Calculations on Al<sub>7</sub>K<sub>2</sub> in P-3m1 with r2SCAN yield a net magnetic moment μ of 0.00 μB per atom.
With r2SCAN+rVV10, we obtain for GaInMgS<sub>4</sub> in R3m an enthalpy of formation of -1.03 eV/atom.
With r2SCAN, we obtain for silver metaniobate in R-3 an average electron effective mass of 1.65 m0.
With r2SCAN+D4, we obtain for zinc(II) bromide in R-3m a highest Γ-point phonon frequency without LO–TO splitting of 198 1/cm, a position of the strongest Raman peak of 165 1/cm, a Raman efficiency of the most intense line above 50 cm⁻¹ of 402.7 10⁻⁹ per cm and steradian, a combined scattering efficiency of all Raman peaks above 50 cm⁻¹ (longitudinal optical phonons omitted) of 568.9 10⁻⁹ per cm and steradian and an area fraction of the most intense Raman band among all bands above 50 cm⁻¹ (excluding longitudinal modes) of 71 %.
With r2SCAN, we obtain for RhSi<sub>2</sub>P<sub>2</sub> in P2<sub>1</sub>/c an average volume per atom of 16.0 Å³/atom.
Calculations on uranic oxide in P6<sub>3</sub>/mmc with HSE06 yield a calculated smallest direct gap of 3.25 eV. As measured, UO3 (P21) has a band gap of 2.17 eV (experimental value quoted from Idriss).
Calculations on Ag<sub>2</sub>Ca<sub>3</sub>NaO<sub>6</sub> in Cm with r2SCAN+rVV10, for the best-conducting or the mean polarisation yield an E<sub>pl</sub> of the lowest plasmon mode (best-conducting or average polarization) of 2.60 eV.
Calculations on Nb<sub>2</sub>BaO<sub>4</sub> in Pbcm (gap: HSE06, wavelength: 589, thickness: 500) with r2SCAN with independent particles and HSE06's gap yield a polarization anisotropy of the absorption onset of 0.27 eV, a linear absorption coefficient at a wavelength of 589 nm of 13.75 per μm, a photovoltaic efficiency limit for an absorber thickness of 500 nm of 27.2 % and an electronic contribution to the relative permittivity at the independent-particle level of 7.77.
With r2SCAN+rVV10, we obtain for HgPbAg<sub>2</sub>Cl<sub>6</sub> in R3 a density of 5.40 g/cm³, an E<sub>compound</sub> − E<sub>competing</sub> phases of 47 meV atom⁻¹ and a cohesion energy of 2.72 eV/atom.
With r2SCAN+rVV10, we obtain for Ta<sub>2</sub>Hg<sub>2</sub>O<sub>7</sub> pyrochlore a static k value of 99.4.
Calculations on FrCl3 in R-3m with r2SCAN+rVV10 yield an average volume per atom of 32.0 Å³/atom.
With r2SCAN, we obtain for CuPdH in P2<sub>1</sub>3 a density of 9.59 g/cm³, an E<sub>compound</sub> − E<sub>competing</sub> phases of 97 meV atom⁻¹, a cohesion energy of 3.44 eV/atom and a density of states at the Fermi level of 0.20 per eV per atom.
Calculations on Zn<sub>2</sub>ZrLa in P4/mmm with r2SCAN yield a density of 6.83 g/cm³, a cohesion energy of 3.41 eV/atom and a density of states at the Fermi level of 0.71 per eV per atom.
With r2SCAN, we obtain for Mg3POBr in R3m an average volume per atom of 18.1 Å³/atom.
With an optimally tuned hybrid (PBE-based, with a spin-orbit correction), we obtain for KAsSe<sub>2</sub> in P-1 a calculated direct–fundamental bandgap difference (optimally tuned hybrid functional) of 0.21 eV.
With r2SCAN+rVV10, we obtain for Zn4SI6 in R3 a calculated bandgap energy of 2.87 eV.
With r2SCAN, we obtain for InPt<sub>2</sub>Ca<sub>2</sub> in C2/c an average volume per atom of 22.6 Å³/atom.
Calculations on tin triphosphide in R-3m with r2SCAN yield a fully quasi-harmonic mean linear thermal expansivity at T = 300 K computed with r2SCAN of 13.8 ×10⁻⁶ K⁻¹ and a proportion of the positive part of the thermal expansion coefficient α at 300 K cancelled by phonons with Grüneisen parameter γ < 0, from the r2SCAN functional of 1 %.
Calculations on tetragonal CrB in I41/amd with r2SCAN, from the optical spectrum yield a ħω_p (Drude) of 3.42 eV.
With PBEsol with the coupling to phonons, we obtain for CoNbP<sub>2</sub> in P6<sub>3</sub>/mmc an electronic specific heat coefficient γ of 4.87 mJ/(mol K²).
Calculations on Mo<sub>3</sub>O<sub>9</sub>·H<sub>2</sub>O in P1 with r2SCAN, of the electrons alone, at long wavelengths yield a n of 2.233 and a n<sub>max</sub> − n<sub>min</sub> of 0.351.
With r2SCAN, we obtain for Tl<sub>3</sub>CdTb<sub>2</sub> in Cmmm (remark: 4f moments left out) a net magnetic moment μ of 0.00 μB per atom.
Calculations on In<sub>4</sub>CdI<sub>6</sub> in P4/mnc with r2SCAN+rVV10 yield an enthalpy of formation of -0.57 eV/atom.
Calculations on selenious anhydride in P2<sub>1</sub>2<sub>1</sub>2<sub>1</sub> with r2SCAN yield a density of 4.00 g/cm³, an E<sub>compound</sub> − E<sub>competing</sub> phases of 23 meV atom⁻¹ and a cohesion energy of 3.42 eV/atom. In experiments on SeO2 (selenolite, tetragonal, P42/mbc), the density is 4.161 g/cm³ (299 K, X-ray diffraction).